We ran DFT-r2SCAN on IrNiGeSi (Pmc21) (+3.6% uniaxial strain along [001]) and found that its a-axis length is 3.290 Å, its cell parameter along the b axis is 6.016 Å, its lattice parameter c is 5.604 Å, its calculated density is 10.53 g/cm³, its average distance from each atom to its closest neighbor is 2.374 Å and its min. Ge–1NN distance is 2.344 Å.

We ran DFT-r2SCAN on LuPtBi (P42/mmc) and found that its D(E) averaged from about 0.4 eV below to about 0.4 eV above E_F is 0.434 states/eV per atom.

When TaWCo6 (P4/mmm) (+0.8% biaxial strain in the (001) plane) is calculated with DFT-r2SCAN, the lattice strain perpendicular to the (001) planes is -0.749 %.

When Sr2TiNbO6 (P4/mmm) (+1% biaxial strain in the (001) plane) is calculated with DFT-PBEsol, the a-axis length is 4.003 Å, the lattice parameter c is 7.877 Å, the calculated density is 5.421 g/cm³, the average distance from each atom to its closest neighbor is 2.130 Å, the min. O–1NN distance is 1.956 Å and the longest O bond length in the first coordination shell is 2.001 Å.

We ran PET-OMat-S (machine-learned potential) on CuPt-ordered InP0.5As0.5 and found that its bulk elastic modulus is 53 GPa.

When Gd2SiWO8 (I-4) (at 4 GPa) is calculated with DFT-PBEsol, the volume per atom is 11.6 Å³/atom.

When tetragonal SZO (I4/mcm) (-2.4% biaxial strain in the (001) plane) is calculated with DFT-PBEsol, the volume per atom is 13.3 Å³/atom. When unstrained SrZrO3 (Pnma) is measured, the volume is 13.79 Å³/atom (diffraction).

When MgGa2GeN4 (Pmm2) is calculated with DFT-PBEsol (remark: doubtful), the average electronic part of the relative permittivity is 5.876.

When TlGaPAs (Pmm2) is calculated with DFT (LDA) (remark: doubtful), the Hill-averaged shear modulus G_H is 34.21 GPa, the VRH-averaged elastic modulus E is 87.47 GPa, the Poisson's ratio ν_H in the Hill approximation is 0.278, the polycrystalline P-wave velocity is 4.140 km/s, the transverse wave speed c_T in a polycrystalline solid is 2.294 km/s and the Debye temperature from elastic constants is 262.8 K.

We ran DFT-PBE on RbLuO2 (R-3m) and found that its volume per atom is 16.8 Å³/atom. Experiment gives it a volume of 15.98 Å³/atom (diffraction).

When zinc telluride (P6222) is calculated with DFT-r2SCAN, the bulk elastic modulus is 54 GPa. Measurements on ZnTe (cubic ZnS type, F-43m) find a bulk modulus of 51 GPa (mean cation polyhedral modulus, equals crystal's by symmetry).

When Cs2LuTa2O8 (P4/mmm) is calculated with SevenNet-0 (machine-learned potential), the lowest optical phonon frequency at Γ (imaginary shown as negative) is -134.6 cm^-1.